Na2IrH7 in C2/c
functional: r2SCAN + SOC
r2SCAN gap with the coupling: 3.97 eV

La2GeO4(CO3) in P-1
functional: r2SCAN + SOC
r2SCAN gap with the coupling: 4.83 eV

BiPtF7 in P2_1/c
functional: r2SCAN + SOC
r2SCAN gap with the coupling: 2.24 eV

Y2MoO6 in C2/c
functional: r2SCAN + SOC
r2SCAN gap with the coupling: 2.39 eV

Pb2MgTeO8 in Cmmm
functional: r2SCAN + SOC
r2SCAN gap with the coupling: 0.50 eV

C30H22Br8Cd2N4O12 in P-1
functional: r2SCAN + SOC
r2SCAN gap with the coupling: 3.57 eV

CdGeTeO6 in P-31c
functional: r2SCAN + SOC
r2SCAN gap with the coupling: 2.78 eV

lutetium oxide iodide in P4/nmm
functional: r2SCAN + SOC
r2SCAN gap with the coupling: 3.47 eV

Cs2RbKV2O7 in C2/m
functional: r2SCAN + SOC
r2SCAN gap with the coupling: 3.93 eV

Li3Sc3TiS8 in R-3m
functional: r2SCAN + SOC
r2SCAN gap with the coupling: 1.17 eV

Tl2US2Br4 in C2/m
functional: r2SCAN + SOC
r2SCAN gap with the coupling: 1.01 eV

K3HTe in Pm-3m
functional: r2SCAN + SOC
r2SCAN gap with the coupling: 3.31 eV

C16H13NO4 in P-1
functional: r2SCAN + SOC
r2SCAN gap with the coupling: 1.97 eV

Zn2TaN3 in Cmc2_1
functional: r2SCAN + SOC
r2SCAN gap with the coupling: 2.62 eV
observed: Zn2TaN3 (alloy, P63mc): band gap = 2.4 eV (film, UV-Vis absorption)

YWN3 in C2/m
functional: r2SCAN + SOC
r2SCAN gap with the coupling: 0.87 eV

Rb2KMg2Cl7 in I4/mmm
functional: r2SCAN + SOC
r2SCAN gap with the coupling: 5.60 eV

Ag2CuRhCl6 in P1
functional: r2SCAN + SOC
r2SCAN gap with the coupling: 1.07 eV

Na2In3GaBr6 in C2/m
functional: r2SCAN + SOC
r2SCAN gap with the coupling: 1.77 eV

CuScSe2 in P3m1
functional: r2SCAN + SOC
r2SCAN gap with the coupling: 0.80 eV

K2MgHf2Se6 in C2/m
functional: r2SCAN + SOC
r2SCAN gap with the coupling: 1.54 eV

C16H20FNO2 in P1
functional: r2SCAN + SOC
r2SCAN gap with the coupling: 4.32 eV

Ag3RhF6 in Fmmm
functional: r2SCAN + SOC
r2SCAN gap with the coupling: 0.91 eV

YAgF4 in I4_1md
functional: r2SCAN + SOC
r2SCAN gap with the coupling: 2.73 eV

C6H7ClINO4 in P-1
functional: r2SCAN + SOC
r2SCAN gap with the coupling: 3.72 eV